Simulation summary

compound	symmetry	method	mean atomic volume [Å^3/atom]	observed
La4InSbS9	P41212	PBE0	25.3	volume 24.90 Å³/atom (293 K, diffraction)